formula & symmetry & case & experimental value & functional & cell volume per atom [Å^3/atom] \\
\hline
CsCl-type MgSc & - & -1.6% uniaxial strain parallel to [110] & - & r2SCAN meta-GGA & 23.1 \\
Ge₇Si & Pmm2 & -1.5% biaxial strain parallel to (100) & - & PET-MAD-S 1.6 (machine-learned potential) & 22.1 \\
PdPt₂Ni & Pmmm & -3.6% uniaxial strain parallel to [010] & - & EAM (force field) & 13.8 \\
MoAl₅ & R3̄c & - & volume = 15.47 Å³/atom (diffraction) & DFT (PBEsol) & 15.2 \\
B2 ZrRu & Pm-3m & at 8 GPa & ZrRu (Pm-3m) at ambient pressure: volume = 17.21 Å³/atom (diffraction) & DFT (PBEsol) & 16.3 \\
Cu₂SeTe & P6̄m2 & +1.6% uniaxial strain parallel to [0001] & - & DFT (PBEsol) & 18.2 \\
BiBa₂NbO₆ & P4/mmm & - & - & r2SCAN meta-GGA & 15.8 \\
BaCaH₄ & Pmn2₁ & - & - & PET-OMat-S (machine-learned potential) & 15.4 \\